Calculated properties

With PBE+D3, we obtain for a neutral F monovacancy (VF) (site 2 of 3) in F8 Mg3 Zn1 (Immm, #71) (36-atom simulation cell) a calculated largest E_g near the Fermi energy of 3.366 eV and a calculated E_gap (HOMO-LUMO) of 0.522 eV.
Calculations on a neutral N-on-Al antisite in Al3GaN4 (Pm-3m) (32-atom cell) with PBEsol yield a calculated largest E_g near the Fermi energy of 1.113 eV and a calculated E_gap (HOMO-LUMO) of 1.113 eV. In the lab, Al0.75Ga0.25N (alloy, wurtzite, P63mc) shows a band gap of 5.25 eV (film, 300 K, deep-UV photoluminescence).
Calculations on a Sb atom occupying a Se lattice site (SbSe) (site 5 of 7) in Mo4 S1 Se7 (Pm, #6) (1/14 substitution) with HSE03 yield a calculated largest E_g near the Fermi energy of 0.992 eV and a calculated E_gap (HOMO-LUMO) of 0.000 eV.
Calculations on a neutral Se monovacancy (VSe) (next to 3 W) in Mo1 S2 Se2 W1 (P3m1, #156) (24-atom simulation cell) with HSE06@PBE yield a calculated largest E_g near the Fermi energy of 0.939 eV and a calculated E_gap (HOMO-LUMO) of 0.939 eV. Measurements on Mo1 S2 Se2 W1 (alloy, P63/mmc) find an optical gap of 1.74 eV (nanostructure, UV-Vis absorbance).